{"compound": "CsNiScTe₃ (cesium nickel scandium telluride)", "space_group": "Cmcm", "method": "DFT-r2SCAN", "density ρ [g/cc]": 5.15, "cohesive energy per atom [eV atom⁻¹]": 3.70, "electronic DOS g(EF) [per eV per atom]": 0.228}
{"compound": "K5UP4", "space_group": "Cmc21", "method": "DFT-PBE", "net magnetic moment μ [μB per atom]": 0.08}
{"compound": "manganese tungstate (MnWO₄)", "space_group": "I4₁md", "observed": "MnWO4 (P2/c): volume = 11.58 Å³/atom (diffraction), formation enthalpy = -1305.4 kJ/mol (298 K)", "method": "the learned potential PET-OMATPES, at its own relaxed structure and not DFT's", "MLIP-relaxed volume [Å³ per atom]": 11.38, "MLIP formation energy (MLIP-relaxed structures) [eV atom⁻¹]": -2.206, "ML-potential decomposition energy (negative if stable, all structures relaxed with the same potential) [meV atom⁻¹]": 77}
{"compound": "stannite-type CFTSe", "method": "DFT-r2SCAN", "largest atom-resolved magnetic moment [μ_B]": 3.29, "net magnetization [T]": 0.00, "energy gain of the FM state over the most stable alternative spin configuration [meV per magnetic atom]": -21}
{"compound": "rhombohedral barium titanate", "observed": "BaTiO3 (tetragonal, P4mm): smallest direct gap = 3.13 eV (single crystal, 298 K, from k^2 extrapolation, optical absorption edge)", "method": "DFT-HSE06", "theoretical smallest direct gap [eV]": 4.15}
{"compound": "zirconium oxysulfide (ZrOS)", "space_group": "R3̄m", "system": "compare: structure", "observed": "ZrOS (P213): volume = 15.40 Å³/atom (diffraction)", "method": "RPBE", "V0 (RPBE) [Å³ per atom]": 20.80, "RPBE formation energy [eV atom⁻¹]": -2.327}
{"compound": "intermetallic YIrGa", "space_group": "Pnma", "method": "DFT-r2SCAN", "density ρ [g/cc]": 10.25, "cohesive energy per atom [eV atom⁻¹]": 5.64, "electronic DOS g(EF) [per eV per atom]": 0.54}
{"compound": "AgAuS (silver gold sulfide)", "space_group": "P2₁/m", "observed": "AgAuS (petrovskaite): density = 9.44 g/cm³ (X-ray density)", "method": "r2SCAN+D4", "density ρ [g/cc]": 8.43, "E_hull (compound itself excluded from the hull) [meV atom⁻¹]": 41}
{"compound": "EuNi₅H₄ (europium nickel hydride)", "space_group": "Cmmm", "method": "DFT-r2SCAN", "mean atomic volume [Å³ per atom]": 9.3}
{"compound": "BrClCs", "space_group": "I4/mmm", "method": "DFT-r2SCAN", "net magnetic moment μ [μB per atom]": 0.00}
{"compound": "LiPt2Al", "space_group": "Fm-3m", "method": "DFT-PBE", "mean atomic volume [Å³ per atom]": 13.6}
{"compound": "FeIK₂O₆", "space_group": "R3̄m", "method": "r2SCAN+U", "density ρ [g/cc]": 4.41}
{"compound": "Be₃F₂Ge₃Sr₄", "space_group": "R3m", "method": "DFT-r2SCAN", "theoretical Eg [eV]": 0.00}
{"compound": "Ba₂ClP", "space_group": "R3̄m", "method": "DFT-r2SCAN", "net magnetic moment μ [μB per atom]": 0.00}
{"compound": "intermetallic TiMn₅Ga₃Sn", "space_group": "Pm", "method": "r2SCAN+rVV10", "net magnetic moment μ [μB per atom]": 1.53}
{"compound": "iron(III) niobate (FeNbO₄)", "space_group": "P4̄2₁m", "observed": "FeNbO4 (P2/c): volume = 10.82 Å³/atom (diffraction)", "method": "r2SCAN+U", "mean atomic volume [Å³ per atom]": 11.1}